First-principles data

tetragonal strontium titanium tin oxide Sr2TiSnO6 (space group I4/m, No. 87) by rev-vdW-DF2 (remark: doubtful) → hole mass (harmonic mean over directions) 1.784 m_e
wurtzite InN (space group P63mc) by PBE0 → calculated smallest direct gap 1.454 eV; vs experiment: band gap 0.7 eV (wurtzite, 298 K, approximate)
VAsO5 (space group P-1), +3% biaxial strain in the (001) plane by vdW-DF2 → mean electron mass 3.08 m_e
Na4Au2CSe (space group Amm2) by PW91 → energy of formation -0.16 eV/atom
B2 IrAl (space group Pm-3m, No. 221) by DFT (PBEsol) → bulk modulus 250 GPa
WO3 (space group Pm-3m) by PET-MAD-S 1.6 (machine-learned potential) → longitudinal speed of sound in a polycrystal 7.329 km/s, transverse speed of sound in a polycrystal 4.098 km/s, elastic Debye temperature 568.0 K; vs experiment: WO3 (phase not stated): Debye temperature 380 K (1 to 55 K, calorimetric, heat capacity)
tetragonal RbZn2AsS (space group I-4m2, No. 119) by PBE+D3(BJ)+U → lowest optical phonon at the zone centre (negative if imaginary) 38.76 cm⁻¹
orthorhombic LaSO (space group Cmce, No. 64), ε_biax = -2.25% in the (001) plane, all other strains zero by DFT (PBEsol) → calculated band gap 1.39 eV; vs experiment: unstrained LaSO (Cmce): band gap 2.56 eV (powder, diffuse reflectance)
trigonal Al3P2As (space group P3m1, No. 156) by GFN1-xTB (tight binding) → elastic constant C44 29.81 GPa
tetragonal lithium aluminum tin antimonide LiAlSn2Sb4 (space group I-4, No. 82), pressurized to 3 GPa by PET-OMat-S (machine-learned potential) → volume 30.8 Å³/atom
tetragonal intermetallic RuFe2Ni (space group P4/mmm, No. 123) by DFT (PBE) → net moment 1.68 μB/atom
tetragonal K2Na2OCl2 (space group I4/mmm, No. 139) by SevenNet-l3i5 (machine-learned potential) → volume 28.0 Å³/atom
rocksalt InAs by DFT-LDA → volume 22.4 Å³/atom; vs experiment: InAs (F-43m): volume 27.79 Å³/atom (diffraction)
monoclinic silver copper sulfide AgCuS2 (space group P2_1/c, No. 14), +0.75% equibiaxial strain in (001) by DFT (PBE) → density of states within about 0.2 eV of the Fermi level 0.395 states/eV per atom, energy relative to the unstrained cell 0.436 meV/atom, mean in-plane stress, positive in tension 0.536 GPa
monoclinic AsAl2BN4 (space group Cm, No. 8), pressurized to 4 GPa by DFT (PBEsol) → hole mass (harmonic mean over directions) 0.979 m_e
tetragonal europium manganese cobalt arsenide EuMnCoAs2 (space group I-4m2, No. 119), uniaxial [110] strain of -1.2% by DFT (PBEsol) → volume 16.2 Å³/atom